Computed values

r2SCAN run on Zr5BN4 (C2/m, no. 12) (remark: 96% if the elements aren't told apart) finished: fractional area of the dominant set of symmetry-equivalent faces on the Wulff polyhedron = 65 %
r²SCAN+rVV10 run on Dy2NiSi2 (C2/m, no. 12) finished: average volume per atom = 19 A^3/atom
r²SCAN+D4 run on Si8Te7S (P-1) finished: calculated bandgap = 0.2 eV
r²SCANh run on In2TeSe2 (I4_1md, no. 109) finished: net spin moment = 0.0 μB/atom
r2SCAN run on Na2Ir2O7 (Imma) finished: bulk elastic modulus = 119 GPa
r2SCAN run on BaAu (Pnma) finished: shear modulus μ = 13 GPa, elastic modulus (E) = 34 GPa
a search for surface states (r²SCAN) run on wurtzite-stannite Cu2MgSiS4 finished: calculated intrusion of empty surface bands into the bulk gap = 0.00 eV, calculated in-gap extent of occupied surface states above the bulk VBM = 0.00 eV, calculated energy range of the band gap covered by surface states = 0.00 eV
r2SCAN run on B2 YMg(210) slab (Pm-3m, no. 221) finished: surface energy per unit area = 1.1 J m⁻²
r2SCAN run on Fe2Zn5 (P4/mbm) finished: E_f = 0.0 eV per atom
a hybrid's calculation of manganese's light (HSE06 ΔSCF on r²SCAN+U's structure, scaled to measurement) run on CaCTeO5 (Pbca, no. 61) finished: Mn²⁺ emission energy = 2.274 eV
r2SCAN run on LaPd2Pt3 (P6/mmm, no. 191), interstitial F finished: single-atom fluorine binding energy in the host = 2.98 eV, volume change on inserting one F atom = 6.0 Å^3, change in total magnetic moment of the cell on adding one F atom = 0.00 μ_B
r²SCAN+rVV10 run on ordered Hg0.2Cd0.8Te(11-20) slab (R3m, no. 160) finished: electron affinity E_ea calculated with a semilocal XC functional = 4.59 eV, ionization potential (semilocal DFT) = 5.29 eV